{"compound": "K2Cu2MnBr6", "space_group": "C2/m", "method": "r2SCAN+U+rVV10", "average volume per atom [Å3/atom]": 28.3}
{"compound": "Tl3TaSeS3", "space_group": "R3m", "method": "r2SCAN+rVV10", "average volume per atom [Å3/atom]": 28.7}
{"compound": "RbNb2PS10", "space_group": "Pc", "experiment": "volume = 23.65 Å³/atom (293 K, diffraction)", "method": "r2SCAN", "average volume per atom [Å3/atom]": 25.0}
{"compound": "NaAc2InTe4", "space_group": "P2/m", "method": "r2SCAN+rVV10", "average volume per atom [Å3/atom]": 37.9}